Calculated properties

Crystal; Symmetry; Case; Theory; Remark; Result; measured
BaSrMn₂O₆; Fm-3m, No. 225; -; LDA+U; not the ground state; net moment 0.63 μB per atom; -
InWO₃; Pm-3m, No. 221; R-3c before relaxation; DFT (PBEsol); -; volume 12.4 Å³ per atom; -
L10 CuNi; -; [100] axis strained uniaxially by +1%; DFT (PBEsol); -; "lattice constant c 3.524 Å; density 9.372 g/cm³; mean distance to the nearest neighbour 2.468 Å; shortest distance from Cu to its first shell of neighbours 2.468 Å; longest distance from Cu to its first shell of neighbours 2.491 Å; mean transverse strain -0.338 %"; -
Rh2O3(II)-type In₂O₃; -; -; MACE-MPA-0 (machine-learned potential); -; volume 12.8 Å³ per atom; In2O3 (R-3c): volume = 12.61 Å³/atom (diffraction)